DFT results

Task: estimate the LDA result for wurtzite GaP ((10-10) in-plane biaxial strain of -2%).
Answer: cell volume per atom 20 Å³ per atom
In the lab, unstrained GaP (F-43m) shows a volume of 20.24 Å³/atom (diffraction).

Task: estimate the PBE result for O6 Ti2 Zr1 (space group #5).
Answer: cell volume per atom 22 Å³ per atom

Task: estimate the MACE-MPA-0 (machine-learned potential) result for L10 TiGa (uniaxial strain ε = +1.2% along [001]).
Answer: cell volume per atom 16 Å³ per atom

Q: What does MACE-MPA-0 (machine-learned potential) give for Ca1 O2 Zn1 (space group #8)?
A: The cell volume per atom is 15 Å³ per atom.

Q: What does PBE give for Mo2 Ti1 (space group #69) (uniaxial strain ε = +2% along [010])?
A: The cell volume per atom is 16 Å³ per atom.

Task: estimate the PBE result for B1 YN (uniaxial strain ε = -3% along [110]).
Answer: cell volume per atom 14 Å³ per atom
As measured, unstrained YN (Fm-3m) has a volume of 14.65 Å³/atom (diffraction).

Task: estimate the MACE-MPA-0 (machine-learned potential) result for Hf3 N8 Si3 (space group #174).
Answer: cell volume per atom 13 Å³ per atom

Q: What does PBE give for wurtzite Si0.5Ge0.5 (space group #186) (uniaxial strain ε = -2% along [1-100])?
A: The cell volume per atom is 22 Å³ per atom.